Relaxed structures from a DFT study of Cu on Si's site in Si2CN4 (Aea2)

They can include metastable forms and reference structures, such as a clean host or a free molecule. Learned potentials proposed many of the starting structures, and made any amorphous part.

A periodic cell (12 C, 1 Cu, 48 N and 23 Si atoms, charge +2, net moment 1 μB), relaxed in DD-RSH-CAM with forces of up to 0.13 eV/Å left:
84
Lattice="10.9346 0 0 5.4673 -6.963 -7.2743 5.4673 6.963 -7.2743" pbc="T T T"
C 16.413 -0.029 -14.33
C 21.487 -0.031 -14.25
N 13.267 1.107 -12.218
N 19.255 1.245 -12.137
C 13.641 -0.029 -12.042
C 19.265 0.043 -12.022
N 13.983 -1.151 -11.867
N 19.347 -1.138 -11.927
Si 13.18 -4.203 -9.681
Si 7.881 -4.138 -9.704
Si 10.544 -2.768 -9.739
Si 16.941 2.725 -9.685
Si 11.418 2.848 -9.712
Si 14.164 4.081 -9.74
Si 15.92 -2.902 -9.563
Si 8.689 4.163 -9.619
N 10.951 -1.165 -9.486
C 11.007 0.026 -9.534
N 16.666 1.066 -9.463
N 11.065 1.213 -9.542
C 16.489 -0.11 -9.413
N 16.323 -1.293 -9.323
N 11.674 -3.797 -8.95
N 9.025 -3.091 -9
N 15.668 3.661 -8.962
N 14.422 -3.315 -8.863
N 7.475 3.187 -8.892
N 12.923 3.204 -8.947
N 10.212 3.772 -8.906
N 17.351 -3.778 -8.757
N 6.487 -4.089 -7.458
Si 8.846 -2.684 -7.377
Si 11.437 -4.184 -7.289
Si 13.103 2.816 -7.273
Si 15.826 4.008 -7.304
Si 14.1 -2.772 -7.245
N 13.674 -1.155 -7.218
C 13.596 0.027 -7.152
Si 7.685 2.846 -7.228
Si 10.42 4.132 -7.234
N 11.085 -5.808 -7.059
N 13.517 1.212 -7.061
N 16.061 5.802 -7.135
N 8.35 -1.161 -6.987
C 8.173 0.028 -7.012
N 7.986 1.193 -6.987
N 10.809 5.753 -7.004
N 7.473 -3.751 -6.763
Cu 15.786 -5.03 -6.623
N 12.883 -3.736 -6.501
N 10.198 -3.236 -6.527
N 6.177 3.248 -6.494
N 11.627 3.166 -6.466
N 8.924 3.762 -6.454
N 14.344 3.768 -6.513
N 15.478 -3.166 -6.374
Si 7.582 -4.201 -4.884
Si 10.393 -2.887 -4.85
Si 13.139 -4.118 -4.848
Si 4.823 -2.731 -4.791
Si 11.505 2.749 -4.798
Si 6.029 2.843 -4.827
Si 8.804 4.126 -4.775
Si 14.214 4.166 -4.84
N 10.717 -1.245 -4.607
C 10.974 -0.077 -4.609
C 5.441 0.051 -4.592
N 11.232 1.091 -4.568
N 5.677 1.218 -4.608
N 5.211 -1.116 -4.533
N 8.85 -3.301 -4.15
N 11.606 -3.87 -4.085
N 6.104 -3.742 -4.141
N 7.533 3.22 -4.058
N 13.01 3.207 -4.052
N 4.809 3.819 -4.116
N 3.349 -3.148 -3.997
N 10.291 3.674 -3.97
N 8.427 -1.233 -2.279
C 8.232 -0.059 -2.274
N 8.063 1.121 -2.21
N 2.875 -1.161 -2.062
C 2.813 0.022 -2.132
N 2.745 1.219 -2.141

A periodic cell (12 C, 1 Cu, 48 N and 23 Si atoms, charge +1), relaxed in DD-RSH-CAM with forces of up to 0.16 eV/Å left:
84
Lattice="10.9346 0 0 5.4673 -6.963 -7.2743 5.4673 6.963 -7.2743" pbc="T T T"
C 16.403 -0.022 -14.345
C 21.387 -0.071 -14.194
N 13.302 1.129 -12.215
C 13.651 -0.01 -12.041
N 19.326 -1.186 -11.912
N 13.983 -1.138 -11.859
C 19.133 -0.008 -11.906
N 18.961 1.17 -11.874
Si 10.562 -2.773 -9.751
Si 13.197 -4.197 -9.687
Si 7.886 -4.125 -9.697
Si 16.933 2.751 -9.684
Si 11.425 2.853 -9.721
Si 14.154 4.081 -9.741
Si 15.932 -2.893 -9.551
C 11.012 0.028 -9.562
N 11.061 1.215 -9.555
Si 8.699 4.16 -9.634
N 10.965 -1.163 -9.527
C 16.467 -0.081 -9.409
N 16.645 1.097 -9.445
N 16.295 -1.261 -9.335
N 9.051 -3.089 -9.003
N 15.657 3.672 -8.959
N 11.693 -3.79 -8.949
N 14.424 -3.304 -8.878
N 7.471 3.211 -8.893
N 12.927 3.188 -8.94
N 10.218 3.772 -8.904
N 17.387 -3.705 -8.76
N 6.521 -4.04 -7.458
Si 8.878 -2.666 -7.385
Si 11.457 -4.181 -7.287
Si 13.097 2.78 -7.268
Si 15.815 4.011 -7.294
Si 14.13 -2.818 -7.232
N 13.601 -1.207 -7.231
C 13.54 -0.025 -7.161
Si 7.691 2.867 -7.235
Si 10.424 4.136 -7.234
N 11.044 -5.798 -7.083
N 13.468 1.164 -7.066
N 16.034 5.764 -7.105
N 8.414 -1.126 -7.022
C 8.22 0.058 -7.036
N 8.023 1.221 -7.002
N 10.823 5.757 -7.014
N 7.51 -3.696 -6.765
Cu 15.78 -5.159 -6.673
N 12.908 -3.792 -6.485
N 10.229 -3.214 -6.529
N 6.181 3.236 -6.505
N 11.624 3.166 -6.463
N 14.34 3.717 -6.505
N 8.926 3.783 -6.452
N 15.521 -3.129 -6.402
Si 7.576 -4.181 -4.909
Si 13.121 -4.15 -4.821
Si 10.383 -2.865 -4.849
Si 4.824 -2.755 -4.822
Si 6.038 2.827 -4.838
Si 11.506 2.763 -4.791
Si 8.808 4.147 -4.771
Si 14.218 4.144 -4.841
N 10.68 -1.218 -4.605
C 10.948 -0.054 -4.603
C 5.442 0.034 -4.579
N 11.213 1.11 -4.558
N 5.701 1.2 -4.617
N 5.187 -1.124 -4.494
N 8.844 -3.286 -4.156
N 11.595 -3.814 -4.073
N 6.12 -3.722 -4.133
N 7.539 3.226 -4.065
N 13.019 3.181 -4.052
N 4.816 3.791 -4.119
N 3.36 -3.185 -4.002
N 10.3 3.698 -3.971
N 8.398 -1.238 -2.272
C 8.214 -0.061 -2.281
N 8.041 1.116 -2.245
N 2.887 -1.157 -2.097
C 2.82 0.028 -2.146
N 2.751 1.224 -2.137

A periodic cell (12 C, 1 Cu, 48 N and 23 Si atoms, net moment 3 μB), relaxed in DD-RSH-CAM with forces of up to 0.22 eV/Å left:
84
Lattice="10.9346 0 0 5.4673 -6.963 -7.2743 5.4673 6.963 -7.2743" pbc="T T T"
C 16.379 0.026 -14.357
C 10.863 -0.216 -13.988
N 19.402 -1.157 -11.985
C 19.144 0.009 -11.952
N 13.818 -1.151 -11.947
C 13.673 0.029 -11.94
N 13.509 1.214 -11.916
N 18.893 1.17 -11.893
Si 7.676 -4.13 -9.723
Si 13.169 -4.12 -9.688
Si 10.43 -2.797 -9.712
Si 15.895 -2.845 -9.703
Si 16.95 2.781 -9.714
Si 11.456 2.858 -9.703
Si 8.714 4.155 -9.677
Si 14.217 4.17 -9.664
N 16.197 -1.186 -9.497
N 10.74 -1.146 -9.499
C 10.942 0.029 -9.522
C 16.413 -0.021 -9.511
N 11.143 1.205 -9.507
N 16.626 1.155 -9.483
N 17.111 -3.803 -9.078
N 8.929 -3.187 -8.956
N 11.655 -3.741 -8.949
N 14.381 -3.186 -8.934
N 7.497 3.189 -8.925
N 12.957 3.246 -8.943
N 15.705 3.69 -8.937
N 10.227 3.782 -8.931
Cu 5.848 -4.383 -7.314
Si 11.489 -4.129 -7.281
Si 8.796 -2.788 -7.303
Si 14.199 -2.772 -7.262
Si 7.7 2.792 -7.274
Si 13.111 2.829 -7.282
Si 15.876 3.953 -7.279
Si 10.398 4.171 -7.271
N 13.657 -1.162 -7.162
N 11.109 -5.762 -7.076
C 8.198 -0.023 -7.06
C 13.566 0.019 -7.13
N 8.077 1.157 -7.068
N 13.46 1.209 -7.064
N 5.435 5.618 -7.118
N 8.32 -1.211 -7.004
N 10.709 5.816 -7.049
N 7.646 -3.805 -6.479
N 12.976 -3.762 -6.516
N 10.27 -3.176 -6.515
N 15.64 -3.042 -6.465
N 6.189 3.113 -6.497
N 11.63 3.238 -6.515
N 14.374 3.745 -6.526
N 8.891 3.774 -6.519
N 5.364 -6.039 -6.346
Si 13.144 -4.137 -4.851
Si 8.738 4.164 -4.853
Si 14.225 4.151 -4.86
Si 7.695 -4.106 -4.773
Si 4.892 -2.778 -4.84
Si 10.423 -2.785 -4.839
Si 6.026 2.795 -4.809
Si 11.477 2.854 -4.843
C 10.95 0.032 -4.657
N 10.757 -1.147 -4.635
N 11.136 1.207 -4.641
N 5.208 -1.149 -4.455
C 5.452 0.01 -4.525
N 5.699 1.179 -4.537
N 6.171 -3.709 -4.094
N 11.637 -3.747 -4.09
N 8.921 -3.15 -4.054
N 7.526 3.214 -4.084
N 13.009 3.205 -4.13
N 4.802 3.785 -4.109
N 10.239 3.808 -4.121
N 3.418 -3.219 -4.047
N 2.877 -1.179 -2.168
C 2.746 0.009 -2.218
C 8.255 0.021 -2.18
N 2.609 1.192 -2.211
N 8.026 1.188 -2.205
N 8.501 -1.147 -2.101

A periodic cell (12 C, 1 Cu, 48 N and 23 Si atoms, charge -2, net moment 1 μB), relaxed in DD-RSH-CAM with forces of up to 0.14 eV/Å left:
84
Lattice="10.9346 0 0 5.4673 -6.963 -7.2743 5.4673 6.963 -7.2743" pbc="T T T"
C 16.406 0.024 -14.355
C 21.579 -0.156 -14.336
N 19.377 -1.171 -11.939
N 13.895 -1.125 -11.886
C 13.655 0.047 -11.885
C 19.159 0.001 -11.933
N 18.924 1.167 -11.874
N 13.42 1.212 -11.835
Si 7.7 -4.159 -9.734
Si 13.181 -4.125 -9.68
Si 15.932 -2.893 -9.688
Si 10.428 -2.81 -9.694
Si 16.945 2.774 -9.685
Si 11.476 2.852 -9.696
Si 14.237 4.153 -9.665
Si 8.715 4.13 -9.643
N 10.758 -1.154 -9.518
N 16.247 -1.221 -9.459
C 10.954 0.021 -9.515
C 16.428 -0.049 -9.492
N 16.606 1.136 -9.488
N 11.148 1.198 -9.474
N 17.131 -3.881 -9.131
N 11.673 -3.733 -8.929
N 8.941 -3.22 -8.943
N 14.407 -3.213 -8.917
N 7.506 3.151 -8.906
N 12.972 3.239 -8.924
N 15.72 3.702 -8.92
N 10.237 3.762 -8.908
Si 11.498 -4.116 -7.259
Si 8.759 -2.851 -7.261
Si 13.137 2.838 -7.262
Si 15.927 4.085 -7.251
Si 10.402 4.165 -7.252
Cu 5.899 -4.318 -7.222
Si 14.208 -2.776 -7.245
N 13.61 -1.168 -7.217
Si 7.698 2.785 -7.241
N 15.856 -5.979 -7.138
N 11.125 -5.763 -7.068
N 8.492 -1.169 -7.122
C 8.304 -0.001 -7.081
C 13.546 0.014 -7.148
N 10.752 5.809 -7.055
N 8.14 1.182 -7.001
N 13.46 1.204 -7.05
N 5.482 5.622 -6.931
N 12.987 -3.764 -6.494
N 7.605 -3.727 -6.462
N 10.298 -3.16 -6.505
N 6.181 3.074 -6.498
N 11.638 3.234 -6.504
N 14.394 3.745 -6.527
N 8.892 3.799 -6.506
N 15.622 -2.946 -6.411
Si 14.251 4.145 -4.873
Si 7.676 -4.077 -4.848
Si 13.159 -4.144 -4.832
Si 4.896 -2.751 -4.795
Si 10.429 -2.807 -4.829
Si 6.04 2.809 -4.816
Si 11.498 2.847 -4.829
Si 8.751 4.197 -4.838
N 11.15 1.192 -4.653
N 10.775 -1.162 -4.593
C 10.963 0.016 -4.64
C 5.46 0.026 -4.455
N 5.731 1.186 -4.509
N 5.191 -1.126 -4.336
N 11.646 -3.771 -4.072
N 6.169 -3.696 -4.068
N 7.535 3.24 -4.072
N 13.043 3.187 -4.147
N 4.809 3.77 -4.089
N 10.252 3.797 -4.115
N 3.416 -3.22 -4.015
N 8.934 -3.178 -4.049
N 2.702 1.161 -2.302
C 2.78 -0.022 -2.224
C 8.248 0.011 -2.201
N 7.992 1.172 -2.247
N 2.865 -1.212 -2.109
N 8.487 -1.158 -2.131

A periodic cell (12 C, 1 Cu, 48 N and 23 Si atoms, charge -3), relaxed in DD-RSH-CAM:
84
Lattice="10.9346 0 0 5.4673 -6.963 -7.2743 5.4673 6.963 -7.2743" pbc="T T T"
C 16.395 0.039 -14.37
C 10.625 -0.198 -14.116
N 19.389 -1.174 -11.953
N 13.864 -1.121 -11.91
C 19.143 -0.007 -11.941
C 13.642 0.055 -11.861
N 18.857 1.147 -11.864
N 13.431 1.219 -11.753
Si 7.681 -4.166 -9.734
Si 13.183 -4.112 -9.69
Si 15.931 -2.897 -9.683
Si 10.421 -2.817 -9.707
Si 16.942 2.779 -9.697
Si 11.475 2.861 -9.713
Si 8.714 4.12 -9.663
Si 14.242 4.157 -9.669
N 10.735 -1.15 -9.551
N 16.25 -1.213 -9.472
C 10.943 0.025 -9.54
C 16.421 -0.042 -9.502
N 16.59 1.146 -9.496
N 11.145 1.201 -9.489
N 17.108 -3.905 -9.179
N 8.941 -3.231 -8.953
N 11.672 -3.729 -8.939
N 14.39 -3.183 -8.94
N 7.509 3.14 -8.919
N 12.969 3.249 -8.93
N 15.725 3.709 -8.922
N 10.233 3.761 -8.913
Si 11.511 -4.098 -7.263
Si 8.755 -2.876 -7.263
Si 14.209 -2.735 -7.263
N 13.474 -1.162 -7.313
Si 7.7 2.771 -7.254
Si 13.129 2.844 -7.267
Si 10.395 4.173 -7.26
Cu 5.862 -4.403 -7.216
C 13.464 0.017 -7.195
Si 15.94 4.08 -7.247
N 11.121 -5.749 -7.08
N 8.473 -1.181 -7.146
C 8.316 -0.01 -7.103
N 10.735 5.824 -7.077
N 8.188 1.18 -7.021
N 13.429 1.207 -7.05
N 5.537 5.58 -6.888
N 15.791 -6.04 -6.744
N 7.668 -3.784 -6.464
N 13.009 -3.768 -6.508
N 10.325 -3.123 -6.522
N 6.178 3.024 -6.512
N 11.635 3.255 -6.505
N 14.396 3.737 -6.539
N 8.883 3.802 -6.521
N 15.611 -2.751 -6.436
Si 7.667 -4.083 -4.867
Si 14.255 4.138 -4.885
Si 8.743 4.208 -4.853
Si 13.16 -4.152 -4.846
Si 10.425 -2.797 -4.837
Si 4.899 -2.73 -4.826
Si 6.044 2.791 -4.825
Si 11.491 2.868 -4.823
N 11.12 1.21 -4.676
N 10.776 -1.149 -4.586
C 10.95 0.032 -4.647
N 5.761 1.169 -4.499
C 5.463 0.017 -4.399
N 5.177 -1.125 -4.234
N 13.048 3.184 -4.161
N 11.649 -3.759 -4.083
N 6.171 -3.673 -4.075
N 8.935 -3.168 -4.051
N 7.537 3.237 -4.087
N 4.811 3.754 -4.102
N 10.243 3.825 -4.128
N 3.43 -3.25 -4.028
C 2.772 -0.034 -2.252
N 2.711 1.147 -2.346
C 8.256 0.02 -2.194
N 8.005 1.183 -2.245
N 2.845 -1.226 -2.132
N 8.489 -1.151 -2.121

A periodic cell (12 C, 1 Cu, 48 N and 23 Si atoms, charge +1, net moment 2 μB), relaxed in DD-RSH-CAM:
84
Lattice="10.9346 0 0 5.4673 -6.963 -7.2743 5.4673 6.963 -7.2743" pbc="T T T"
C 16.405 -0.019 -14.338
C 21.479 -0.036 -14.257
N 13.242 1.124 -12.171
C 13.622 -0.007 -12.017
C 19.207 0.02 -11.973
N 19.131 1.216 -12.025
N 19.338 -1.162 -11.924
N 13.975 -1.134 -11.849
Si 7.85 -4.159 -9.709
Si 13.186 -4.19 -9.675
Si 10.516 -2.783 -9.724
Si 16.934 2.738 -9.683
Si 11.42 2.841 -9.716
Si 14.155 4.078 -9.744
Si 8.688 4.154 -9.615
Si 15.956 -2.907 -9.543
N 10.927 -1.171 -9.505
C 10.992 0.018 -9.538
N 16.642 1.09 -9.457
N 11.059 1.206 -9.535
C 16.457 -0.088 -9.411
N 16.277 -1.264 -9.326
N 9.008 -3.124 -8.988
N 15.663 3.674 -8.959
N 11.677 -3.787 -8.944
N 14.433 -3.318 -8.858
N 7.468 3.188 -8.885
N 12.923 3.194 -8.942
N 10.212 3.763 -8.901
N 17.341 -3.799 -8.818
N 6.518 -4.226 -7.496
Si 8.798 -2.723 -7.352
Si 11.429 -4.169 -7.282
Si 13.097 2.805 -7.27
Si 15.82 4.007 -7.3
Si 14.107 -2.796 -7.235
N 13.663 -1.175 -7.2
Si 7.688 2.851 -7.221
Si 10.417 4.138 -7.233
N 11.06 -5.797 -7.066
N 8.453 -1.118 -7.061
C 13.58 0.007 -7.142
N 13.495 1.193 -7.057
N 16.051 5.795 -7.133
C 8.227 0.052 -7.038
N 8.002 1.216 -6.968
N 10.822 5.759 -7.016
Cu 15.872 -5.014 -6.704
N 7.494 -3.712 -6.705
N 12.888 -3.765 -6.492
N 10.214 -3.205 -6.525
N 11.622 3.17 -6.467
N 6.176 3.254 -6.49
N 14.343 3.752 -6.512
N 15.477 -3.182 -6.366
N 8.921 3.786 -6.448
Si 7.571 -4.157 -4.949
Si 10.38 -2.869 -4.85
Si 13.125 -4.123 -4.83
Si 4.825 -2.747 -4.792
Si 6.033 2.843 -4.822
Si 11.498 2.766 -4.794
Si 8.805 4.155 -4.764
Si 14.214 4.15 -4.839
N 10.699 -1.226 -4.587
C 10.954 -0.058 -4.602
C 5.438 0.047 -4.598
N 11.21 1.109 -4.57
N 5.696 1.211 -4.614
N 5.184 -1.114 -4.54
N 11.596 -3.839 -4.076
N 6.107 -3.73 -4.127
N 8.844 -3.289 -4.149
N 7.537 3.227 -4.055
N 13.015 3.191 -4.07
N 4.806 3.805 -4.109
N 3.348 -3.16 -3.992
N 10.295 3.701 -3.969
N 8.403 -1.234 -2.269
C 8.217 -0.058 -2.273
C 2.828 0.004 -2.153
N 8.051 1.123 -2.219
N 2.789 1.195 -2.206
N 2.866 -1.181 -2.045

A periodic cell (12 C, 48 N and 24 Si atoms), relaxed in DD-RSH-CAM with forces of up to 0.16 eV/Å left:
84
Lattice="10.9346 0 0 5.4673 -6.963 -7.2743 5.4673 6.963 -7.2743" pbc="T T T"
C 10.929 -0.01 -14.306
C 16.396 -0.009 -14.311
N 13.842 -1.181 -11.903
N 19.328 -1.18 -11.866
C 13.659 -0.002 -11.886
C 19.128 -0.005 -11.886
N 18.928 1.169 -11.864
N 13.475 1.176 -11.835
Si 7.661 -4.151 -9.658
Si 13.13 -4.152 -9.657
Si 10.394 -2.831 -9.65
Si 15.862 -2.826 -9.657
Si 11.458 2.81 -9.661
Si 16.926 2.807 -9.657
Si 8.723 4.141 -9.653
Si 14.19 4.14 -9.657
C 10.931 -0.012 -9.462
C 16.393 -0.01 -9.464
N 11.125 1.164 -9.453
N 10.735 -1.187 -9.432
N 16.195 -1.185 -9.441
N 16.59 1.165 -9.446
N 11.628 -3.769 -8.895
N 17.092 -3.771 -8.896
N 8.893 -3.22 -8.896
N 14.36 -3.211 -8.895
N 7.493 3.196 -8.899
N 12.961 3.194 -8.9
N 10.226 3.748 -8.9
N 15.691 3.743 -8.905
Si 5.988 -4.157 -7.228
Si 11.459 -4.155 -7.228
Si 8.727 -2.832 -7.229
Si 14.19 -2.823 -7.229
Si 7.661 2.803 -7.234
Si 13.134 2.812 -7.234
Si 10.397 4.137 -7.235
Si 15.865 4.133 -7.241
N 5.656 -5.797 -6.997
N 11.122 -5.796 -7.007
N 8.382 -1.192 -7.016
N 13.852 -1.182 -7.012
C 8.188 -0.017 -7.04
C 13.66 -0.006 -7.036
N 7.994 1.159 -7.024
N 13.466 1.17 -7.019
N 10.733 5.778 -7.026
N 16.2 5.777 -7.031
N 7.492 -3.775 -6.472
N 12.965 -3.773 -6.473
N 10.232 -3.211 -6.474
N 15.694 -3.211 -6.474
N 6.159 3.193 -6.473
N 11.63 3.199 -6.474
N 8.897 3.74 -6.478
N 14.365 3.752 -6.474
Si 13.126 -4.152 -4.804
Si 7.665 -4.15 -4.802
Si 4.925 -2.824 -4.805
Si 10.395 -2.821 -4.809
Si 5.991 2.814 -4.803
Si 11.459 2.812 -4.807
Si 8.726 4.139 -4.814
Si 14.193 4.141 -4.809
N 5.265 -1.181 -4.596
N 10.732 -1.179 -4.598
C 5.463 -0.006 -4.614
C 10.927 -0.003 -4.613
N 5.659 1.17 -4.591
N 11.12 1.173 -4.588
N 10.23 3.756 -4.051
N 6.16 -3.763 -4.049
N 11.624 -3.762 -4.047
N 3.422 -3.212 -4.044
N 8.893 -3.205 -4.048
N 7.497 3.198 -4.05
N 12.96 3.205 -4.049
N 4.756 3.752 -4.043
N 2.928 -1.179 -2.161
N 8.385 -1.183 -2.159
C 2.725 -0.005 -2.189
C 8.195 -0.007 -2.187
N 2.522 1.169 -2.176
N 8.005 1.17 -2.174

A periodic cell (12 C, 1 Cu, 48 N and 23 Si atoms, charge +1), relaxed in HSE06 with forces of up to 0.14 eV/Å left:
84
Lattice="10.9346 0 0 5.4673 -6.963 -7.2743 5.4673 6.963 -7.2743" pbc="T T T"
C 16.415 -0.024 -14.314
C 21.475 0.027 -14.258
N 13.267 1.128 -12.163
C 13.63 -0.012 -12.002
N 19.138 1.223 -11.983
N 19.286 -1.172 -11.87
C 19.188 0.021 -11.933
N 13.969 -1.148 -11.82
Si 14.158 4.075 -9.754
Si 7.853 -4.171 -9.724
Si 13.175 -4.194 -9.694
Si 10.507 -2.778 -9.731
Si 16.933 2.737 -9.691
Si 11.425 2.839 -9.722
Si 15.948 -2.909 -9.565
Si 8.691 4.153 -9.631
N 10.947 -1.179 -9.468
C 10.99 0.019 -9.507
N 11.035 1.214 -9.5
C 16.456 -0.092 -9.385
N 16.608 1.099 -9.426
N 16.307 -1.28 -9.296
N 11.659 -3.807 -8.964
N 8.983 -3.1 -9.005
N 12.94 3.161 -8.955
N 15.68 3.707 -8.972
N 14.418 -3.303 -8.888
N 7.485 3.159 -8.908
N 10.226 3.789 -8.922
N 17.321 -3.833 -8.836
N 6.497 -4.224 -7.514
Si 8.784 -2.723 -7.358
Si 11.426 -4.171 -7.294
Si 14.116 -2.808 -7.256
Si 13.118 2.802 -7.276
Si 15.825 4.059 -7.311
N 13.676 -1.185 -7.165
Si 7.686 2.857 -7.23
Si 10.425 4.135 -7.245
C 13.621 0.008 -7.109
N 16.064 5.847 -7.137
N 11.041 -5.792 -7.038
N 8.398 -1.134 -7.022
C 8.2 0.051 -7.002
N 13.565 1.203 -7.017
N 10.859 5.745 -6.987
N 8.001 1.226 -6.927
Cu 15.878 -5.019 -6.719
N 7.484 -3.737 -6.715
N 12.896 -3.776 -6.51
N 10.214 -3.194 -6.543
N 11.622 3.138 -6.493
N 6.17 3.275 -6.511
N 8.919 3.803 -6.468
N 14.339 3.797 -6.531
N 15.507 -3.185 -6.399
Si 7.568 -4.162 -4.956
Si 10.377 -2.881 -4.858
Si 13.124 -4.125 -4.841
Si 4.838 -2.756 -4.81
Si 11.501 2.753 -4.814
Si 6.029 2.856 -4.841
Si 8.809 4.151 -4.777
Si 14.21 4.161 -4.846
N 10.726 -1.249 -4.563
N 5.204 -1.124 -4.555
C 10.956 -0.07 -4.584
C 5.434 0.05 -4.616
N 11.187 1.109 -4.55
N 5.664 1.228 -4.63
N 8.835 -3.282 -4.163
N 11.586 -3.868 -4.095
N 6.105 -3.745 -4.134
N 7.54 3.213 -4.078
N 13.024 3.162 -4.092
N 4.812 3.833 -4.124
N 3.343 -3.133 -4.021
N 10.308 3.708 -3.994
N 8.366 -1.248 -2.262
C 8.202 -0.061 -2.267
N 8.056 1.128 -2.209
N 2.831 1.198 -2.185
C 2.835 -0.002 -2.13
N 2.841 -1.194 -2.013

A periodic cell (12 C, 1 Cu, 48 N and 23 Si atoms, net moment 3 μB), relaxed in HSE06 with forces of up to 0.14 eV/Å left:
84
Lattice="10.9346 0 0 5.4673 -6.963 -7.2743 5.4673 6.963 -7.2743" pbc="T T T"
C 16.382 0.02 -14.332
C 10.865 -0.139 -14.013
N 13.801 -1.177 -11.897
N 19.359 -1.17 -11.94
C 13.678 0.015 -11.882
C 19.128 0.008 -11.919
N 18.898 1.18 -11.856
N 13.542 1.207 -11.826
Si 7.686 -4.142 -9.721
Si 13.148 -4.129 -9.703
Si 10.417 -2.796 -9.718
Si 15.886 -2.838 -9.701
Si 11.465 2.849 -9.719
Si 16.949 2.788 -9.72
Si 8.724 4.152 -9.705
Si 14.211 4.164 -9.691
N 10.762 -1.16 -9.466
C 10.938 0.026 -9.493
C 16.423 -0.022 -9.471
N 11.114 1.211 -9.47
N 16.603 1.165 -9.451
N 16.241 -1.202 -9.441
N 17.094 -3.834 -9.05
N 11.63 -3.762 -8.96
N 8.901 -3.153 -8.975
N 14.365 -3.182 -8.96
N 7.515 3.173 -8.954
N 12.974 3.214 -8.961
N 15.717 3.734 -8.959
N 10.241 3.796 -8.957
Cu 5.934 -4.359 -7.279
Si 11.47 -4.131 -7.286
Si 8.742 -2.803 -7.304
Si 14.194 -2.789 -7.289
Si 7.696 2.805 -7.289
Si 13.13 2.829 -7.292
Si 15.884 4.034 -7.296
Si 10.405 4.163 -7.286
N 13.671 -1.178 -7.121
C 13.6 0.015 -7.095
N 5.458 5.681 -7.123
N 11.081 -5.757 -7.044
N 8.288 -1.21 -6.993
C 8.184 -0.015 -7.044
N 8.084 1.178 -7.041
N 13.513 1.212 -7.027
N 10.745 5.797 -7.02
N 7.638 -3.874 -6.529
N 12.98 -3.783 -6.538
N 10.249 -3.156 -6.536
N 15.672 -3.051 -6.513
N 6.175 3.131 -6.522
N 11.631 3.21 -6.534
N 8.891 3.79 -6.538
N 14.374 3.781 -6.545
N 5.365 -5.954 -6.365
Si 13.134 -4.14 -4.864
Si 4.919 -2.795 -4.86
Si 10.413 -2.791 -4.853
Si 11.476 2.847 -4.857
Si 8.739 4.156 -4.861
Si 14.22 4.152 -4.868
Si 7.687 -4.129 -4.823
Si 6.019 2.804 -4.832
N 10.782 -1.162 -4.613
C 10.946 0.027 -4.637
N 5.661 1.189 -4.556
N 11.108 1.213 -4.613
N 5.237 -1.168 -4.476
C 5.449 0.007 -4.547
N 11.62 -3.77 -4.108
N 6.169 -3.74 -4.115
N 3.417 -3.203 -4.091
N 8.9 -3.139 -4.091
N 7.531 3.186 -4.106
N 13.007 3.187 -4.133
N 4.804 3.801 -4.122
N 10.253 3.817 -4.122
N 2.859 -1.191 -2.163
C 2.754 0.003 -2.213
C 8.241 0.015 -2.169
N 2.646 1.197 -2.207
N 8.029 1.193 -2.187
N 8.465 -1.163 -2.091

A periodic cell (12 C, 1 Cu, 48 N and 23 Si atoms, charge -1, net moment 2 μB), relaxed in HSE06 with forces of up to 0.11 eV/Å left:
84
Lattice="10.9346 0 0 5.4673 -6.963 -7.2743 5.4673 6.963 -7.2743" pbc="T T T"
C 16.388 0.019 -14.343
C 10.787 -0.094 -14.017
N 13.815 -1.171 -11.895
N 19.356 -1.178 -11.901
C 13.667 0.019 -11.859
C 19.119 -0.002 -11.899
N 13.524 1.206 -11.763
N 18.863 1.166 -11.843
Si 7.688 -4.144 -9.726
Si 13.162 -4.129 -9.708
Si 10.422 -2.808 -9.719
Si 15.905 -2.835 -9.698
Si 11.474 2.842 -9.716
Si 16.939 2.812 -9.714
Si 8.728 4.136 -9.699
Si 14.22 4.157 -9.699
N 10.769 -1.167 -9.486
N 16.236 -1.186 -9.454
C 10.946 0.019 -9.501
C 16.403 -0.002 -9.481
N 11.12 1.205 -9.464
N 16.564 1.188 -9.459
N 17.111 -3.824 -9.06
N 11.647 -3.759 -8.96
N 8.917 -3.179 -8.972
N 14.374 -3.174 -8.957
N 7.517 3.161 -8.953
N 12.983 3.206 -8.955
N 10.249 3.791 -8.95
N 15.725 3.767 -8.955
Cu 5.922 -4.363 -7.254
Si 11.482 -4.126 -7.286
Si 8.731 -2.846 -7.29
Si 14.203 -2.788 -7.282
Si 7.691 2.788 -7.283
Si 13.147 2.837 -7.283
Si 15.91 4.112 -7.279
Si 10.403 4.158 -7.28
N 11.089 -5.758 -7.057
N 13.657 -1.181 -7.119
C 8.22 -0.025 -7.066
C 13.595 0.014 -7.093
N 8.127 1.172 -7.051
N 8.322 -1.218 -7.032
N 13.513 1.211 -7.025
N 5.449 5.689 -7.013
N 10.75 5.795 -7.034
N 7.62 -3.87 -6.524
N 12.996 -3.795 -6.537
N 10.274 -3.148 -6.543
N 15.694 -2.982 -6.514
N 6.168 3.096 -6.536
N 11.635 3.21 -6.535
N 8.892 3.782 -6.534
N 14.38 3.786 -6.545
N 5.21 -5.902 -6.448
Si 7.679 -4.137 -4.852
Si 13.139 -4.149 -4.861
Si 4.925 -2.794 -4.851
Si 10.408 -2.798 -4.862
Si 6.026 2.802 -4.85
Si 11.484 2.846 -4.855
Si 14.232 4.149 -4.875
Si 8.742 4.167 -4.86
N 10.771 -1.162 -4.617
C 10.939 0.025 -4.641
N 11.104 1.212 -4.62
C 5.455 0.005 -4.525
N 5.691 1.181 -4.54
N 5.217 -1.165 -4.442
N 11.629 -3.759 -4.108
N 6.169 -3.742 -4.106
N 3.426 -3.218 -4.085
N 8.903 -3.158 -4.097
N 7.534 3.192 -4.108
N 13.02 3.178 -4.142
N 4.808 3.783 -4.119
N 10.259 3.816 -4.123
N 2.863 -1.205 -2.17
C 2.754 -0.009 -2.226
C 8.226 0.011 -2.188
N 2.649 1.183 -2.237
N 8.037 1.194 -2.193
N 8.41 -1.173 -2.137
